First-principles data

crystal, symmetry, theory, E_f [eV per atom], expt.
AgPd5As, P4/mmm, DFT (r2SCAN), -0.25, -
Pd12V, Im-3, DFT (r2SCAN), -0.04, -
SbTe2, P-3m1, optB86b-vdW, -0.04, -
Ga2Sr3O6, I4/mmm, DFT (r2SCAN), -2.65, -
In3Pd2Dy3, P-62m, r²SCAN+rVV10, -0.84, -
Sn2Ca3N2, I4/mmm, hybrid DFT (HSE06), -0.64, -
TaON, C2/m, DFT (r2SCAN), -2.14, -
AgTi2, I4/mmm, DFT (r2SCAN), -0.04, "formation enthalpy -6.901 kJ/mol (powder, direct synthesis calorimetry)"
InPd5As, P4/mmm, DFT (r2SCAN), -0.52, -
Ga3ZnZr4, Imm2, DFT (r2SCAN), -0.60, -
α-rhodium sesquioxide, -, PBE0, -0.92, Rh2O3 (phase not stated): formation enthalpy -382.39 kJ/mol (298 K)
CuNi3O6, Cmmm, r²SCANh, -0.93, -
Y8As4S3, C2/m, DFT (r2SCAN), -1.89, -
Sc3YS6, R-3, r²SCAN+rVV10, -2.15, -
cubic LAO, Pm-3m, DFT (r2SCAN), -3.63, "LaAlO3 (perovskite, R-3c): formation enthalpy -1801.6 kJ/mol (298 K)"
O3-type potassium chromite, -, r²SCAN+U, -2.13, -